Computed values

Task: estimate the r2SCANh result for ScInN2 (P-6m2).
Answer: calculated bandgap 1.3 eV

Task: estimate the HSE06@PBE result for AsCaIMg (Pmm2, #25) (biaxial ε∥ = +3%, (001) plane).
Answer: calculated bandgap 1.8 eV

Q: What does r²SCAN give for CrLa2O6 (I-42m, #121) (biaxial ε∥ = -1.5%, (001) plane)?
A: The calculated bandgap is 2.5 eV.
Measurements on unstrained CrLa2O6 (C2/c) find a band gap of 2.39 eV (powder, diffuse reflectance absorption edge).

Task: estimate the r2SCAN+D3(BJ) result for ordered In0.75Ga0.25Se (P3m1, #156).
Answer: calculated bandgap 0.7 eV

Q: What does LDA give for Cd6S3SeTe2 (P3m1)?
A: The calculated bandgap is 0.0 eV.

Task: estimate the rev-vdW-DF2 result for ordered Mg0.5Zn0.5O (P4mm, #99).
Answer: calculated bandgap 0.0 eV
In the lab, Mg0.5Zn0.5O (alloy) shows a band gap of 4.5 eV (film).

Task: estimate the HSE06 result for La2Cl3Br3 (Pm).
Answer: calculated bandgap 5.0 eV

Task: estimate the HSEsol result for ordered Si0.5Ge0.5 (Pmma, #51) (biaxial ε∥ = -1%, (100) plane).
Answer: calculated bandgap 0.9 eV
As measured, Si0.5Ge0.5 (alloy, amorphous) has an optical gap of 1.45 eV (film, hydrogenated a-Si,Ge:H, about 50 at.% Ge, glow discharge, Tauc plot).

Q: What does PBE give for GaAlN2 (P3m1)?
A: The calculated bandgap is 2.7 eV.

Q: What does PBE give for FHg2ScSe3 (P-6m2, #187) (remark: doubtful: so small a gap may close between the k-points)?
A: The calculated bandgap is 0.1 eV.

Task: estimate the PBEsol result for B6O (R-3m) (+0.8% uniaxial strain along [1-100]).
Answer: calculated bandgap 1.8 eV

Task: estimate the PBEsol result for Al7Co (P2/m, #10) (biaxial ε∥ = +3%, (001) plane).
Answer: calculated bandgap 0.0 eV

Task: estimate the revTPSS result for MnFe2Pt (Pmm2) (+3% uniaxial strain along [010], other dimensions held).
Answer: calculated bandgap 0.0 eV

Q: What does PBEsol give for CIn2Te (R3m, #160) (biaxial ε∥ = +1.5%, (0001) plane)?
A: The calculated bandgap is 0.0 eV.

Task: estimate the PBE0 result for Ga6SbAs5 (P3m1) (remark: doubtful: the step to a band edge, which was taken from another method's bands, may not hold here).
Answer: calculated bandgap 1.0 eV

Q: What does GLLB-SC give for GeO8SiZn4 (I-4, #82) (+0.75% uniaxial strain parallel to [001])?
A: The calculated bandgap is 4.7 eV.

Q: What does PBE give for GeMgMn (P4/nmm, #129) (-1.5% uniaxial strain parallel to [001])?
A: The calculated bandgap is 0.0 eV.

Task: estimate the vdW-DF-cx result for Ag3Cu2GaNi2 (Pmmm, #47) (biaxial ε∥ = -1%, (001) plane).
Answer: calculated bandgap 0.0 eV

Q: What does rev-vdW-DF2 give for GaAl2As3 (Imm2) (+3% biaxial strain in the (001) plane)?
A: The calculated bandgap is 0.9 eV.

Q: What does PBE give for AlGa3InN8Y3 (Pm, #6)?
A: The calculated bandgap is 1.1 eV.

Q: What does PBEsol give for Ge2Pd2ScTa (R3m, #160) (with the lattice vectors of ScTaPd2Sn2)?
A: The calculated bandgap is 0.6 eV.

Q: What does HSE06@PBE give for Ga3AlP4 (Amm2) (at 3 GPa)?
A: The calculated bandgap is 2.2 eV.

Q: What does PBEsol give for ordered Ta0.75Nb0.25C (Cmmm, #65) (ε = -3% along [010], all other strain components zero)?
A: The calculated bandgap is 0.0 eV.

Task: estimate the PBEsol result for Co3Ge2SiTi3 (P-6, #174) ([11-20], [1-100] shear strain component = +1.5%).
Answer: calculated bandgap 0.0 eV